DFT results

Formula  Symmetry  Case  Method  Remark  Result  observed
Pd₅Pt₄  I4/mmm  -  r2SCAN meta-GGA  -  volume 15.2 Å³/atom  -
HfSnO₄  P2/c  -  DD-RSH-CAM with spin-orbit coupling  -  theoretical excess of the least direct gap over the band gap by DD-RSH-CAM 0.04 eV  -
Er₂Rh₃Ge  R-3m  (01-12) slab  RPBE  -  adsorption energy of O by RPBE -1.32 eV; adsorption energy of N by RPBE -0.56 eV; adsorption energy of N less that of O by RPBE 0.763 eV  -
Ca4ZrTi3O12  P-1  -  HSE06 hybrid DFT  -  volume 11.5 Å³/atom  -
Cs2HfW3O12  R-3m  -  DD-RSH-CAM with spin-orbit coupling  -  theoretical band gap 4.79 eV  CsHf0.5W1.5O6 (alloy, Fd-3m): band gap 3.5 eV (diffuse reflectance)
ScSb₃Te₆  R-3m  (0001) slab  r2SCAN+rVV10  -  semilocal electron affinity 4.49 eV; semilocal ionisation energy 5.19 eV  -
Mg₃Hg₁₂WS₁₆  I-43m  -  r2SCAN+rVV10  -  density 6.60 g/cm³; energy above competing phases 169 meV/atom; cohesive energy 2.65 eV/atom; states at Fermi level 0.19 per eV per atom  -
Sr₃TiO₅  I4/mcm  -  r2SCANh  -  theoretical band gap 4.36 eV  -
Zr₆Co₂N  C2/m  (101) slab  r2SCAN meta-GGA  -  surface energy 1.82 J/m2  -
InWO₄  P2/c  -  r2SCAN meta-GGA  -  bulk modulus 137 GPa  -
Au₈Ga  I4/mmm  -  r2SCAN meta-GGA  -  density 17.48 g/cm³; energy above competing phases 36 meV/atom; cohesive energy 3.34 eV/atom; states at Fermi level 0.28 per eV per atom  -
Mg₃Rh₄Sn  Im-3m  -  r2SCAN meta-GGA  -  formation energy -0.63 eV/atom  -
Hg2CdSeS2  Cmc21  neutral Hg vacancy  r2SCAN meta-GGA  -  change of the net moment by a vacancy 0.00 μB  -
Ge₄SeS₃  P-1  (-112) slab  r2SCAN+D4  -  surface energy 0.32 J/m2  -
CeMg₂Rh  Cmcm  -  r2SCAN meta-GGA  the magnetic order is undecided  net magnetic moment 0.02 μB/atom  -
Ag₂InAlO₄  P2/m  -  r2SCAN meta-GGA  -  volume 12.8 Å³/atom  -